DFT results

| Crystal | Symmetry | System | Functional | Remark | Result | expt. |
|---|---|---|---|---|---|---|
| hafnium zirconate | P-4m2 | Bi_Zr defect, 1 of 4 replaced | PBE0@PBE | - | calculated width of the largest electronic gap close to E_F 4.178 eV; calculated HOMO-LUMO gap 1.616 eV; net spin magnetic moment per cell 1 μB; highest spin magnetic moment among all atomic sites 0.162 μB | - |
| Cd4TeS3 | P-43m | - | RPBE | - | compression modulus 42 GPa | - |
| CdFeBr4 | C2/m | sheet, 1 layer | rVV10 | - | DOS near E_F (about ±0.2 eV) 0.577 states/eV per atom; spin polarization near the Fermi level -100 %; highest spin magnetic moment among all atomic sites 3.476 μB | - |
| lithium niobite | P6_3/mmc | N_O defect, 1 of 16 replaced | r2SCAN | - | substitution energy 3.2 eV | - |
| GeSiC2 | R3m | (11-20) surface, 4.7 Å film, hydrogen-capped | PBEsol | - | calculated bandgap 2.7 eV | - |
| TaNbC(11-20) | P3m1 | 7.8 Å thin film | PBE | - | surface energy σ 3.2 J m⁻² | - |
| zirconium orthogermanate | I4_1/a | - | SCAN | doubtful: it includes the strain energy of another functional's geometry | enthalpy of formation -2.9 eV per atom | - |
| Li2CdSiGe2 | R3m | Pb substituting for Li (site 2 of 2), 1 in 8 | PBEsol | - | DOS near E_F (about ±0.4 eV) 0.267 states/eV per atom | - |
| Mo4Se5S3 | Cm | two-dimensional (2D) nanosheet, 2 monolayers | LDA | - | calculated lowest direct bandgap 1.478 eV | - |
| rutile-type ZrO2 | P42/mnm | (100) surface, 4.9 Å film | PBE | - | electron affinity 3.3 eV | ZrO2 (phase not stated): electron affinity = 2.5 eV |
| PtSTe | P3m1 | Cl_Te defect, 1 of 9 replaced | PBE | doubtful: it relaxed to a cell whose proportions differ from the given one's by over 8% | substitution energy 0.3 eV | - |
| alpha-tin(II) oxide | - | two-dimensional (2D) nanosheet, 3 monolayers | PBE+D3 | - | calculated bandgap 0.5 eV | SnO (P4/nmm): optical gap = 4.2 eV (nanostructure, 1 layer, electron energy-loss onset) |
| Hf3ZrS5Se3 | Pm | two-dimensional (2D) nanosheet, 1 layer thick | r2SCAN+D3(BJ) | - | valence band maximum below the vacuum level 6.2 eV | - |
| In3Ga2As3Sb2 | Cm | neutral In-on-Sb antisite (next to 4 In), 30-atom cell | r2SCAN | - | mean radial shift ⟨Δr⟩ of the defect's first neighbours (negative if inward) -0.031 angstrom; maximum displacement of a host atom from its unrelaxed position 0.139 angstrom | - |
| PbCd4S5(010) | C2/m | 5.8 Å thin film | r2SCAN | - | surface energy σ 0.8 J m⁻² | - |
| CoPd2Ni3(010) | Amm2 | 7.5 Å thin film | WC | doubtful: it includes the strain energy of another functional's geometry | surface energy σ 2.4 J m⁻² | - |
| Sr4In2PN(010) | Amm2 | 7.9 Å thin film | PBE | - | mean nearest-neighbor separation 2.714 angstrom; slab thickness d between the centres of the outermost atoms 6.407 angstrom; shortest interatomic distance 2.328 angstrom | - |
| Ga2AlInO6 | R3 | Al_In[0] defect, 40 atoms/cell | PBEsol | - | mean radial shift ⟨Δr⟩ of the defect's first neighbours (negative if inward) -0.170 angstrom; maximum displacement of a host atom from its unrelaxed position 0.241 angstrom | - |
| CuCl | - | (110) film, about 9 Å thick, with F for the outermost Cl | PBE+D3(BJ) | - | electron affinity 4.0 eV | - |
| BaSrNb2O6 | P4/mmm | N_O defect (site 3 of 3), N doping level: 8.33% | SCAN | - | DOS near E_F (about ±0.4 eV) 0.216 states/eV per atom | - |
| WMoN | I41md | (110) surface, 6.0 Å film | PBE | - | surface energy σ 2.8 J m⁻² | - |
| Si4CGe3 | R3m | In_Si defect (next to 4 Ge), In doping level: 25% | r2SCAN | - | DOS near E_F (about ±0.4 eV) 0.155 states/eV per atom | - |
| Cu2NF | P-4m2 | - | r2SCAN | - | DOS near E_F (about ±0.4 eV) 0.356 states/eV per atom | - |
| Bi3SbSeTe5 | Cm | (010) surface, 8.6 Å film | LDA | - | electron affinity 4.5 eV | - |